When TaSi2 (Cmcm) is calculated with r²SCAN, the formation energy is -0.25 eV/atom. In the lab, TaSi2 (hexagonal, P6222) shows a formation enthalpy of -28.5 kcal/mol (298 K). We ran PET-OMat-S (machine-learned potential) on MgNbPt2 (P4/mmm) and found that its formation energy is -0.73 eV/atom. We ran PET-OMAD-S+D3(BJ) (machine-learned potential) on InGa7Se6S2 (P3m1) and found that its formation energy is -0.54 eV/atom. When Ba2NiCuAs2 (P-6m2) is calculated with GGA-PBEsol, the formation energy is -0.75 eV/atom. We ran SCAN+rVV10 on Sr2RuBO6 (Fm-3m) (remark: not the ground state) and found that its formation energy is -2.08 eV/atom. When Ba3GeS4O (R3m) is calculated with WC (remark: doubtful: it includes the strain energy of another functional's geometry), the formation energy is -1.76 eV/atom. When ScPt2Si2 (C2/m) is calculated with r2SCAN+SOC, the formation energy is -0.98 eV/atom. When Cu2ThSb2 (P-3m1) is calculated with LDA, the formation energy is -0.38 eV/atom. When Hg2Cd3SSe4 (Imm2) is calculated with optB86b-vdW (remark: doubtful: it includes the strain energy of another functional's geometry), the formation energy is -0.40 eV/atom. We ran r²SCAN on Mg3PdZn2 (P4/mmm) and found that its formation energy is -0.31 eV/atom. When ScGaAl (P4/nmm) is calculated with GGA-PBEsol, the formation energy is -0.52 eV/atom. We ran LDA on LiSn2I5 (C2) (remark: doubtful: it includes the strain energy of another functional's geometry) and found that its formation energy is -0.97 eV/atom. We ran r²SCAN on In2Ga3As4Sb (Cm) and found that its formation energy is -0.37 eV/atom. We ran r2SCAN+SOC on AuPd2Zn (P4/mmm) and found that its formation energy is -0.36 eV/atom. When SnSeTe (P63mc) is calculated with MS-B86bl (remark: doubtful: it includes the strain energy of another functional's geometry), the formation energy is -0.15 eV/atom. When WMoPt2 (Pmmm) is calculated with revTPSS, the formation energy is -0.23 eV/atom. When Be3Cd2Zn2Se7 (R3m) is calculated with r2SCAN+D4 (remark: doubtful: it includes the strain energy of another functional's geometry), the formation energy is -0.77 eV/atom. We ran r²SCAN on Sr2IrRhN2 (Pmmm) and found that its formation energy is -0.69 eV/atom. When LaPdP (P63/mmc) is calculated with vdW-DF3-opt2, the formation energy is -1.33 eV/atom. When Al4CS4 (Cmc21) is calculated with LDA, the formation energy is -0.85 eV/atom. We ran PET-OMat-S (machine-learned potential) on CsRbPdH2 (R3m) and found that its formation energy is -0.26 eV/atom. We ran OFR2 on ScNiZn4 (P-6m2) and found that its formation energy is -0.31 eV/atom. We ran WC on Ca3Al4Cd2 (P-62m) (remark: doubtful: it includes the strain energy of another functional's geometry) and found that its formation energy is -0.30 eV/atom. We ran TPSS on Sr3PbSe4 (P4/mmm) (remark: doubtful: it includes the strain energy of another functional's geometry) and found that its formation energy is -1.79 eV/atom. We ran LDA on BaSrIrGa (R3m) and found that its formation energy is -0.39 eV/atom. We ran GGA-PBEsol on BaSr2Au3O6 (C2/m) and found that its formation energy is -1.42 eV/atom. When PbSn4Te5 (R-3m) is calculated with MACE-MPA-0 (machine-learned potential), the formation energy is -0.33 eV/atom. When MgAg2SiTe4 (I-42m) is calculated with GGA-PBEsol, the formation energy is -0.22 eV/atom. We ran PET-OMat-S (machine-learned potential) on Pt3Ni2Au (P4/mmm) and found that its formation energy is -0.05 eV/atom. When KMgVO4 (potassium magnesium orthovanadate) (Cmcm) is calculated with r²SCAN, the formation energy is -2.64 eV/atom. We ran BEEF-vdW on Li2SnGeS4 (Cm) and found that its formation energy is -0.86 eV/atom. When MoCo3 (I4/mmm) is calculated with LDA (remark: doubtful: it includes the strain energy of another functional's geometry), the formation energy is -0.07 eV/atom. In the lab, MoCo3 (P63/mmc) shows a formation enthalpy of -21.2 kJ/mol (298 K, solid-electrolyte emf data).